PBEsol+D4 predicts that Al$_{2}$In$_{2}$PAs$_{3}$ (P$\bar{4}$m2) has a calculated direct band gap of 0.941 eV. DFT (r2SCAN) gives Cu$_{2}$NaAsTe$_{4}$ (I$\bar{4}$2m) a calculated direct band gap of 0.374 eV. hybrid DFT (HSE06) predicts that two-layer pseudowollastonite (monocalcium silicate) (uniaxially strained by +2.4% along [001]) has a calculated direct band gap of 6.532 eV. DFT (PBEsol) gives CaBe2As2 (P-3m1) a calculated direct band gap of 1.339 eV. DFT-LDA gives NbTaSnO$_{6}$ (Cm) ((001)-plane biaxial strain: +1%) a calculated direct band gap of 2.623 eV. TASK gives NaCl-type cadmium(II) sulfide (uniaxially strained by +1.5% along [001]) a calculated direct band gap of 3.242 eV. In experiments on unstrained CdS (wurtzite, P63mc), the band gap is 2.42 eV (at Γ). hybrid DFT (HSE06) predicts that Mg$_{5}$CaSe$_{6}$ (C2/m) has a calculated direct band gap of 3.379 eV. HSE06+D3(BJ) gives AsPO$_{2}$F$_{6}$ (P$\bar{1}$) a calculated direct band gap of 7.371 eV, a G$_{VRH}$ of 5.65 GPa, a VRH-averaged elastic modulus E of 14.44 GPa and a Voigt-Reuss-Hill Poisson ratio ν$_{VRH}$ of 0.277. DD-RSH-CAM gives BeMgCsCl$_{5}$ (P1) a calculated direct band gap of 9.155 eV. hybrid DFT (HSE06) gives TlRbS (P3m1) a calculated direct band gap of 2.225 eV. r2SCAN+D4 predicts that La$_{4}$O$_{4}$TeS (Cmmm) has a calculated direct band gap of 2.865 eV. DFT (PBEsol) predicts that ZnMgO$_{2}$ (R3m) (4 GPa) has a calculated direct band gap of 1.700 eV. In the lab, ZnMgO2 (alloy, P63mc) shows a band gap of 4.5 eV (film). DD-RSH-CAM gives NaGaO$_{2}$ (sodium metagallate) (R$\bar{3}$m) ((0001)-plane biaxial strain: +1%) a calculated direct band gap of 7.027 eV. M05-2X predicts that HgMgSi$_{2}$As$_{4}$ (I$\bar{4}$) has a calculated direct band gap of 3.620 eV. DFT-LDA predicts that gamma-phosphorus(V) nitride has a calculated direct band gap of 3.255 eV. DFT-LDA predicts that 2H-tungsten(IV) selenide (P6$_{3}$/mmc) (+5.4% shear, axes [11$\bar{2}$0] and [0001]) has a calculated direct band gap of 1.617 eV. In the lab, unstrained WSe2 (2H, P63/mmc) shows a smallest direct gap of 1.73 eV.